* strontium hafnium oxide (Sr₂Hf₇O₁₆) [#148], (0001) biaxial strain, ε = -0.75%: MACE-MPA-0 (machine-learned potential) ΔE vs. the undeformed cell 1.478 meV atom⁻¹, average of the two in-plane principal stresses (tension taken as positive) -2.508 GPa
* Cd6S2Se3Te [P3m1]: DFT (PBEsol) theoretical density 5.452 g/cm3, ⟨d_NN⟩ 2.599 angstrom, cell length a 4.289 angstrom, unit cell dimension c 21.09 angstrom, ⟨d⟩ from the Cd site to its 4 NNs 2.633 angstrom
* strontium zirconium tin oxide (Sr₂ZrSnO₆) [#87]: r2SCAN meta-GGA (remark: doubtful) hole effective mass (harmonic mean over directions) 2.265 m_e
* cesium rubidium cobalt oxide (Cs₂RbCoO₃) [#198]: PBE+U cell length a 9.115 angstrom
* ThMn2Si2 [I4/mmm]: DFT-LDA (remark: not the ground state) DOS near E_F (about ±0.2 eV) 0.841 states/eV per atom, spin polarization P close to the Fermi level -23.62 %, maximum local spin moment 1.508 μB [measured: ordered moment = 1.75 μB (tetragonal, for Mn)]
* TiSnS4 [Imma], -1% uniaxial strain along [100]: PET-OMAD-S (machine-learned potential) ΔE vs. the undeformed cell 0.556 meV atom⁻¹, stress along the uniaxial loading direction (positive for tension) -0.844 GPa
* Mg2Zn2STe3 [Pm], -0.8% biaxial strain in the (001) plane: DFT (PBEsol) mean atomic volume 28 A^3/atom
* In₂Al₂As₃Bi [#6]: DFT (PBEsol) lowest optical-branch frequency at the BZ center (negative for an imaginary mode) 41.97 cm^-1
* intermetallic AlAg₃ [#221]: DFT (PBE) ΔE_f -0.1 eV per atom
* sodium antimonide (NaSb) [#194], starting model isostructural with NiAs: DFT (PBEsol) mean atomic volume 28 A^3/atom [measured: NaSb (P21/c): volume = 29.80 Å³/atom (diffraction)]
* molybdenum zirconium vanadium selenide (Mo₂ZrVSe₈) [#164]: PBE+rVV10L magnetization M 0.1 μ_B/atom
* ZrSi5N8 [I-4]: DFT (PBE) mean atomic volume 11 A^3/atom
* intermetallic Fe₂CoPd [#123]: SevenNet-l3i5 (machine-learned potential) (remark: doubtful: it relaxed to a cell whose proportions differ from the given one's by over 8%) lowest optical-branch frequency at the BZ center (negative for an imaginary mode) -182.6 cm^-1
* lanthanum yttrium oxide (LaY₅O₉) [#8], (001) plane strained biaxially by +1.6%, remaining dimensions unchanged: DFT (PBE) (remark: doubtful) hole effective mass (harmonic mean over directions) 4.778 m_e
* AlBNP [#187], (0001) biaxial strain, ε = +0.75%: HSE06@PBE calculated electronic band gap 1.2 eV
* La2FeScO6 [P4/mmm], at 20 GPa: DFT (PBEsol) (remark: doubtful) maximum local spin moment 1.982 μB
* Ag₂GeO₂ [#15], under uniaxial strain of +3% in the [001] direction: MACE-MPA-0 (machine-learned potential) ΔE vs. the undeformed cell 3.968 meV atom⁻¹, stress along the uniaxial loading direction (positive for tension) 2.414 GPa
* lithium iron nickel oxide (Li₄Fe₃NiO₈) [#166], (0001) biaxial strain, ε = -1.2%: PET-OMat-S (machine-learned potential) ΔE vs. the undeformed cell 2.897 meV atom⁻¹, average of the two in-plane principal stresses (tension taken as positive) -4.261 GPa
* cobalt nickel titanium oxide (CoNiTi₂O₆) [#146], under uniaxial strain of +2.4% in the [0001] direction: PET-OMat-S (machine-learned potential) (remark: not the ground state) ΔE vs. the undeformed cell 3.635 meV atom⁻¹, stress along the uniaxial loading direction (positive for tension) 4.697 GPa
* lead hafnium tin sulfide (Pb₃HfSn₂S₉) [#65]: rVV10 (remark: doubtful: it includes the strain energy of another functional's geometry) ΔE_f -0.5 eV per atom
* ordered AlP₀.₅As₀.₅ [#31]: PBEsol+D3(BJ) lowest optical-branch frequency at the BZ center (negative for an imaginary mode) 83.06 cm^-1
* LiMnPO4 [Pnma]: DFT (PBE) maximum first-shell P–neighbour separation r_max 1.573 angstrom
* MnP-type PtGe, shear strain of +6.75% between the [001] and [010] directions: DFT-LDA ⟨d_NN⟩ 2.477 angstrom, minimum first-shell coordination distance d_min of Ge 2.477 angstrom, maximum first-shell Ge–neighbour separation r_max 2.659 angstrom
* rutile GeO₂, external pressure of 6 GPa: MACE-MPA-0 (machine-learned potential) mean atomic volume 9 A^3/atom [measured: GeO2 (P42/mnm) at ambient pressure: volume = 9.21 Å³/atom (diffraction)]
* WC-type MoC, under uniaxial strain of +0.5% in the [0001] direction: DFT (PBE) mean atomic volume 10 A^3/atom
* 1T-SnS₂: DFT-LDA mean atomic volume 22 A^3/atom
* yttrium aluminum selenide (YAlSe₃) [#194]: PBE0@PBE calculated electronic band gap 1.7 eV
* alpha-Si₃N₄ [#159]: PBE0@PBE calculated electronic band gap 6.8 eV [measured: optical gap = 5.6 eV (powder, diffuse reflectance edge)]
* barium zirconium titanium oxide (Ba₂ZrTiO₆) [#123], (001) biaxial strain, ε = +1%: r2SCAN meta-GGA calculated electronic band gap 2.6 eV [measured: unstrained Ba2ZrTiO6 (alloy, Pm-3m): band gap = 3.3 eV (diffuse reflectance)]
* Ti [#191]: DFT (PBE) DOS near E_F (about ±0.2 eV) 0.980 states/eV per atom, avg. Fermi velocity v_F 2.190 10⁵ m/s
* Fe6Co2PtNi3 [Pm]: EAM (force field) lowest optical-branch frequency at the BZ center (negative for an imaginary mode) 85.56 cm^-1
* rocksalt LaP [#225]: DFT (PBE) (remark: doubtful) DOS near E_F (about ±0.2 eV) 0.082 states/eV per atom